Crystal & Symmetry & Case & expt. & Method & Remark & Result \\
\hline
spinel CdIn$_{2}$O$_{4}$ & - & - & - & DD-r2SCANH with spin-orbit coupling & - & computed band gap 3.39 eV \\
K2Si4O9 & P-1 & - & K2Si4O9 (phase not stated): density = 2.335 g/cm³ & r²SCAN & - & crystal density 2.34 g/cm^3; energy relative to competing phases -4 meV atom⁻¹; energy of cohesion 5.92 eV atom⁻¹ \\
SrAg$_{9}$Zn$_{2}$ & I4$_{1}$/amd & - & - & PBEsol & - & V/N 18.4 A^3/atom \\
CsAu$_{3}$Si$_{2}$ & P6/mmm & - & - & r²SCAN & - & crystal density 9.60 g/cm^3; energy relative to competing phases 182 meV atom⁻¹; energy of cohesion 3.47 eV atom⁻¹; DOS at the Fermi level 0.37 per eV per atom \\
LiFeTiO$_{4}$ & Imma & - & LiFeTiO4 (spinel, Fd-3m): saturation moment per atom = 0.02 μB (quenched from 1000 °C) & r2SCAN+U & - & magnetic moment 0.00 μB per atom \\
LiMg$_{6}$ScO$_{8}$ & P4/mmm & - & - & r²SCAN & - & crystal density 3.59 g/cm^3; energy relative to competing phases 23 meV atom⁻¹; energy of cohesion 5.43 eV atom⁻¹ \\
Na$_{5}$YO$_{4}$ & Pbca & - & - & r²SCAN & - & formation energy from the elements -1.98 eV atom⁻¹ \\
Na$_{5}$Hg$_{2}$ & Ibam & - & - & r²SCAN & - & bulk modulus 15 GPa \\
HgCd$_{2}$Te$_{3}$ & Cc & - & - & the study of doping limits (r2SCAN+rVV10, against HSE06's band edges) & - & n-type doping limit (E$_{CBM}$ − E$_{F}$) -0.157 eV; lowest Fermi level attainable by p-type doping, referenced to the VBM -0.24 eV \\
SrAg$_{2}$GeS$_{4}$ & I222 & - & - & r²SCAN & - & formation energy from the elements -0.89 eV atom⁻¹ \\
Sm3TaO4Br6 & P63/m & - & - & r2SCAN+rVV10 & - & formation energy from the elements -2.75 eV atom⁻¹ \\
cubic PbTiO$_{3}$ & - & - & PbTiO3 (tetragonal perovskite, P4mm): density = 7.97 g/cm³ & HSE06 & - & computed lowest direct bandgap 2.73 eV; crystal density 8.34 g/cm^3; energy relative to competing phases 46 meV atom⁻¹ \\
hexagonal PtPb & - & - & - & r²SCAN & - & crystal density 14.97 g/cm^3; energy relative to competing phases -60 meV atom⁻¹; energy of cohesion 4.56 eV atom⁻¹; DOS at the Fermi level 0.48 per eV per atom \\
CsC2N3 & Pbcm & - & - & r²SCAN & - & magnetic moment 0.00 μB per atom \\
Cu$_{2}$ZnSnTeSe$_{3}$(023) & P1 & - & - & r2SCAN+rVV10 & may be polar & γ$_{surf}$ 0.57 J/m^2 \\
theta-CuAl2 & I4/mcm & interstitial Br & - & r²SCAN & - & Br–host binding energy for a single guest atom -2.37 eV; ΔV on adding one Br atom 35.0 Å³; net spin moment change of the simulation cell after inserting one bromine atom 0.00 μB \\
In$_{4}$Sb$_{2}$Se$_{9}$(101) & P2$_{1}$/m & - & - & DD-RSH-CAM, as a correction to r2SCAN+rVV10 & - & E$_{vac}$ − E$_{VBM}$ (DD-RSH-CAM) 5.42 eV; electron affinity (EA) from the DD-RSH-CAM hybrid functional 3.73 eV \\
Zn$_{2}$AlO$_{2}$N & Cmc2$_{1}$ & - & - & an optimally tuned hybrid with spin-orbit coupling & - & computed band gap 4.11 eV \\
beta-Y$_{5}$Mg$_{24}$ & - & - & formation enthalpy = -217 kJ/mol (by calorimetry) & r²SCAN & - & formation energy from the elements -0.06 eV atom⁻¹ \\
MgCd$_{3}$S$_{4}$ & P$\bar{4}$m2 & - & - & r²SCAN & - & V/N 24.6 A^3/atom \\
Tm$_{3}$Al$_{4}$ & Immm & - & - & r²SCAN & - & formation energy from the elements -0.48 eV atom⁻¹ \\
ScNbB$_{3}$(130) & Cmcm & - & - & r²SCAN & - & γ$_{surf}$ 3.24 J/m^2 \\
CrTe$_{5}$ & P$\bar{1}$ & - & - & r2SCAN+rVV10 & - & formation energy from the elements -0.07 eV atom⁻¹ \\
RuSeS & P213 & - & - & r²SCAN & - & magnetic moment 0.00 μB per atom \\